DFT results

Formula; Case; Functional; Result; expt.
chalcopyrite ZnGeP2; -; BLYP; atomic volume 22.2 Å3/atom; volume 20.05 Å³/atom (diffraction)
theta-Al2O3; (100) surface plane, 22.9 Å thick film; DFT (r2SCAN); calculated band-gap energy 5.16 eV; bulk Al2O3 (θ, C2/m): band gap 7.4 eV
khatyrkite (CuAl2); (100) surface plane, 5.9 Å thick film; DFT-LDA; E_surf 1.54 J m-2; -
GaN; (10-10) surface plane, 11.0 Å thick film; PBE0@PBE; calculated band-gap energy 3.53 eV; bulk GaN (2H, P63mc): band gap 3.4 eV